Computed values

Ti3SrBa2O9 [Amm2, no. 38], N-on-O substitution (N_O) (site 3 of 5), x_N = 11.1%
functional: rSCAN
total magnetic moment per cell: 1 Bohr magnetons
maximum local spin moment: 0.554 Bohr magnetons

orthorhombic tungsten phosphide, (100) slab, slab thickness = 8.6 Å
functional: PBE
DOS within ~0.2 eV of E_F: 0.563 states/eV per atom

Ga5N2SbAs2 [P1]
functional: MACE-MPA-0 (machine-learned potential)
isotropic shear modulus μ (Hill approximation): 28.95 GPa
polycrystalline Young's modulus (Hill): 74.76 GPa
frequency of the highest optical mode at Γ in the computed cell: 361.4 1/cm
mixing energy relative to Ga5N2As3 and Ga5N2Sb3 in the C2 structure: 7.509 meV per atom
Poisson's ratio from the Hill-averaged bulk and shear moduli: 0.291
longitudinal acoustic velocity (polycrystalline average): 4.180 km s⁻¹

Ir9CeLa2 [R3m, no. 160]
functional: r²SCAN
crystallographic density D_x: 16.22 g/cm3
mean nearest-neighbour distance: 2.754 angstrom
lattice parameter a: 5.359 angstrom
lattice constant c: 26.51 angstrom
avg. distance from La to its 16 NNs: 3.283 angstrom
avg. distance from Ce to its 16 NNs: 3.262 angstrom

tetragonal strontium stannate [I4/mcm, no. 140]
functional: r²SCAN
V/N: 13 A^3/atom
measured: SrSnO3 (Pnma): volume = 13.13 Å³/atom (diffraction)

Al2Mg [P-3m1, no. 164], (0001) slab, slab thickness = 7.2 Å
functional: PBEsol
WF: 4.1 eV

NbTiSi4 [Amm2, no. 38], neutral vacancy on the Nb sublattice (V_Nb), 30-atom cell, μ_i = μ_i(pure element)
functional: PW91
remark: doubtful: it includes the strain energy of another functional's geometry
defect formation energy: 1.6 eV

Al4P3Sb [P1], Si substituting for P (site 2 of 3), 1 in 12
functional: r2SCAN+D3(BJ)
remark: doubtful
total magnetic moment per cell: 0.333 Bohr magnetons
maximum local spin moment: 0.034 Bohr magnetons

FeMgF4, (100)-oriented slab, t_film ≈ 10 Å, surface ∥ parent {110}_tet
functional: r²SCAN
maximum local spin moment: 3.510 Bohr magnetons

rock-salt gallium(III) nitride [Fm-3m, no. 225], neutral O at an interstitial site (O_i), 32-site supercell
functional: PBE
largest displacement of a host atom: 0.695 angstrom

W2NbTaAs8 [Cm, no. 8]
functional: SCAN
remark: doubtful: it includes the strain energy of another functional's geometry
ΔH_f: -0.3 eV atom⁻¹

CoOsSb4 [P2/m, no. 10], (110) slab, slab thickness = 11.3 Å
functional: PBE
remark: doubtful: it includes the strain energy of another functional's geometry
γ_surf: 1.0 J/m2

NiPdPtFe3 [Pm, no. 6]
functional: BLYP
DOS within ~0.4 eV of E_F: 0.768 states/eV per atom
spin polarization around the Fermi energy: -40.96 %
maximum local spin moment: 2.781 Bohr magnetons

Hg2GeO4 [Fddd]
functional: PBE+D3(BJ)
remark: doubtful
lattice parameter a: 6.668 angstrom
b-axis lattice constant: 10.80 angstrom
lattice constant c: 11.68 angstrom
measured: a = 6.603, b = 10.596, c = 11.485 Å (on the paper's own axes)

zinc-blende ZnS [F-43m, no. 216], neutral S self-interstitial (S_i), 32-site supercell
functional: HSE06@PBE
theoretical largest eigenvalue gap in the neighborhood of the Fermi level: 2.847 eV
theoretical occupied-unoccupied gap: 2.847 eV
measured: undoped ZnS (F-43m): band gap = 3.7 eV (295 K, optical transmission)

rubidium sulphide, (111)-oriented slab, ≈9 Å thick, Rb → Cs substitution at the outermost Rb sites
functional: PBEsol+SOC
theoretical band gap: 1.6 eV

Li3CsS2 [P-3m1, no. 164]
functional: HSE06
theoretical largest eigenvalue gap in the neighborhood of the Fermi level: 3.578 eV
theoretical occupied-unoccupied gap: 3.578 eV

Pb6S5Se [P-3m1, no. 164]
functional: PBE0
theoretical largest eigenvalue gap in the neighborhood of the Fermi level: 1.591 eV
theoretical occupied-unoccupied gap: 1.591 eV

W2S3Se [Pmn21, no. 31]
functional: PET-OMat-S+D3(BJ) (machine-learned potential)
V/N: 18 A^3/atom

Y2O3 [R-3c], (0001) surface, 7.6 Å film
functional: LDA
VBM depth below vacuum: 4.4 eV

MoNbSe2Te2 [P-6m2, no. 187], As-on-Te substitution (As_Te), 1 out of 8
functional: PBE+D3(BJ)
remark: doubtful: the average over energy may be far from the value at the Fermi level itself, and can even change the other way
DOS within ~0.4 eV of E_F: 0.513 states/eV per atom

TiZrS6, two-dimensional (2D) nanosheet
functional: r²SCAN
mean nearest-neighbour distance: 2.293 angstrom
separation of the outermost nuclei along the surface normal: 5.794 angstrom
lattice parameter a: 3.536 angstrom
b-axis lattice constant: 5.121 angstrom
avg. distance from Ti to its 8 NNs: 2.556 angstrom
avg. distance from Zr to its 8 NNs: 2.628 angstrom

NbAl5 [P6322], (10-10) surface, 13.0 Å film
functional: r²SCAN
γ_surf: 1.8 J/m2

PdTeSe [P3m1, no. 156], P-on-Se substitution (P_Se), 1 out of 9
functional: PET-OMat-S (machine-learned potential)
substitution energy E_sub: 0.7 eV